NaYSe2 (space group R-3m)
functional: HSE06
calculated minimum direct band gap: 3.73 eV

Mg2ScNbO6 (space group R3)
functional: HSE06
calculated minimum direct band gap: 5.54 eV

Nb2O3I2Br2 (space group C2)
functional: HSE06
calculated minimum direct band gap: 1.63 eV

BaGe3Te4 (space group R-3m)
functional: HSE06
calculated minimum direct band gap: 1.24 eV

LiMg4AlP4 (space group P3m1)
functional: r2SCAN
calculated minimum direct band gap: 1.72 eV

K5NaO2Cl2 (space group Amm2)
functional: HSE06
calculated minimum direct band gap: 2.66 eV

CuScCl4 (space group Pc)
functional: HSE06
calculated minimum direct band gap: 3.55 eV

Ca2NbO3N (space group P212121)
functional: HSE06
calculated minimum direct band gap: 2.55 eV

CoAlV2O8 (space group Cm)
functional: HSE06
calculated minimum direct band gap: 2.99 eV

Nd2Ti2O5Se2 (space group I4/mmm)
functional: r2SCAN
remark: 4f levels left out
calculated minimum direct band gap: 0.61 eV

CuHS (space group P2/c)
functional: HSE06
calculated minimum direct band gap: 3.01 eV

Dy2OS2 (space group Pnma)
functional: r2SCAN
remark: 4f levels left out
calculated minimum direct band gap: 2.56 eV

Cs2LiRhF6 (space group Fm-3m)
functional: r2SCAN+rVV10
calculated minimum direct band gap: 2.45 eV

TlAuCl4 (thallium tetrachloroaurate) (space group P-1)
functional: HSE06
calculated minimum direct band gap: 2.31 eV

Mo2TeSe3 (space group P3m1)
functional: HSE06
calculated minimum direct band gap: 1.40 eV
expt.: Mo2TeSe3 (alloy, P63/mmc): optical gap 1.42 eV (1 layer, photoluminescence peak)

Rb2TiMo3O12 (space group R32)
functional: r2SCAN
calculated minimum direct band gap: 2.93 eV